Calculated properties

* GaRu₂V in P4/mmm: LDA (remark: without LO-TO splitting) ω_max(Γ) 282 cm⁻¹
* AlAs₂In₃Sb₂ in R3m, -1.2% biaxial strain in the (0001) plane: MACE-MPA-0 (machine-learned potential) (remark: without LO-TO splitting) ω_max(Γ) 312 cm⁻¹
* Ni₂PbSc in Fm3̄m: PBEsol (remark: without LO-TO splitting) ω_max(Γ) 224 cm⁻¹
* NbCu2 in I4/mmm: r²SCAN (remark: without LO-TO splitting) ω_max(Γ) 226 cm⁻¹
* AlAu₃Zn₂ in Cmmm, at 7.5 GPa: HSE06 (remark: without LO-TO splitting) ω_max(Γ) 274 cm⁻¹
* AsBaFe₂P in I4mm, +1.5% uniaxial strain along [100]: PET-OMat-S (machine-learned potential) (remark: without LO-TO splitting) ω_max(Γ) 401 cm⁻¹
* HfPbSe3Te in P3m1, +2.4% biaxial strain in the (0001) plane: rVV10 (remark: without LO-TO splitting) ω_max(Γ) 173 cm⁻¹
* Cu₂HgSSe₃Ti in Cm, +4.5% shear strain between [001] and [010]: r²SCAN (remark: without LO-TO splitting) ω_max(Γ) 391 cm⁻¹
* GeSbS3 in R-3, on the lattice of GeSbSe3: LDA (remark: without LO-TO splitting) ω_max(Γ) 363 cm⁻¹
* GaN₄Sc₂Y in Pm: PBEsol (remark: without LO-TO splitting) ω_max(Γ) 653 cm⁻¹
* Al₂Mg₂SeTe₄ in P3̄m1, -0.5% uniaxial strain along [1-100]: rVV10 (remark: without LO-TO splitting) ω_max(Γ) 390 cm⁻¹
* Ag₂MgY in Fm3̄m: r²SCAN (remark: without LO-TO splitting) ω_max(Γ) 206 cm⁻¹
* zinc silicon nitride in I4̄2d: PET-MAD-S 1.6 (machine-learned potential) (remark: without LO-TO splitting) ω_max(Γ) 877 cm⁻¹
* Nb₂PSi in P4mm: HSE06 (remark: without LO-TO splitting) ω_max(Γ) 375 cm⁻¹
* GeTe₄Zn₂ in I4̄: HSEsol (remark: without LO-TO splitting) ω_max(Γ) 250 cm⁻¹
* AsAuBaCa in F4̄3m: SevenNet-l3i5 (machine-learned potential) (remark: without LO-TO splitting) ω_max(Γ) 120 cm⁻¹
* Mg2Cd2SeTe3 in Fmm2: PBEsol (remark: without LO-TO splitting) ω_max(Γ) 271 cm⁻¹
* WRuIr2 in Amm2: PBEsol (remark: without LO-TO splitting) ω_max(Γ) 242 cm⁻¹
* In3Al2AsSb4 in R3m, -1% biaxial strain in the (0001) plane: BEEF-vdW (remark: without LO-TO splitting) ω_max(Γ) 335 cm⁻¹
* YCuSe2 in R-3m: MACE-MPA-0 (machine-learned potential) (remark: without LO-TO splitting) ω_max(Γ) 300 cm⁻¹
* F₆YZr in Fm3̄m, +1% uniaxial strain along [110]: HSE06 (remark: without LO-TO splitting) ω_max(Γ) 558 cm⁻¹
* BaLaPd₂Sb₂ in P3̄m1: HISS (remark: without LO-TO splitting) ω_max(Γ) 185 cm⁻¹
* HLaS₂ in P2₁/m, -1% uniaxial strain along [100]: PBEsol (remark: without LO-TO splitting) ω_max(Γ) 2558 cm⁻¹
* MgCd7SSe7 in P3m1: PBEsol (remark: without LO-TO splitting) ω_max(Γ) 299 cm⁻¹
* YBS3 in C2/m, +0.75% biaxial strain in the (001) plane: PET-OMAD-S (machine-learned potential) (remark: without LO-TO splitting) ω_max(Γ) 684 cm⁻¹
* Nb5Fe in P4/mmm, +1.6% biaxial strain in the (001) plane: r²SCAN (remark: without LO-TO splitting) ω_max(Γ) 227 cm⁻¹
* InAl6P6As in R3m, on the lattice of GaAl6P6As: PBEsol (remark: without LO-TO splitting) ω_max(Γ) 487 cm⁻¹
* MgBiSbF12 in P1, +3% biaxial strain in the (001) plane: r2SCAN+D3(BJ) (remark: without LO-TO splitting) ω_max(Γ) 690 cm⁻¹
* BSb in P42/mnm: PBEsol (remark: without LO-TO splitting) ω_max(Γ) 662 cm⁻¹
* CaP₂Zr in R3̄m: PET-OMAD-S (machine-learned potential) (remark: without LO-TO splitting) ω_max(Γ) 320 cm⁻¹
* open-framework silicon (Si24), +1% biaxial strain in the (010) plane, other dimensions held: PBEsol (remark: without LO-TO splitting) ω_max(Γ) 515 cm⁻¹ [experiment: unstrained Si (diamond cubic, Fd-3m): highest zone-centre phonon 520 cm⁻¹ (single crystal, micro-Raman)]
* Mg₅Y in Cmmm, +3.6% shear strain between [001] and [100]: PET-OMAD-S (machine-learned potential) (remark: without LO-TO splitting) ω_max(Γ) 235 cm⁻¹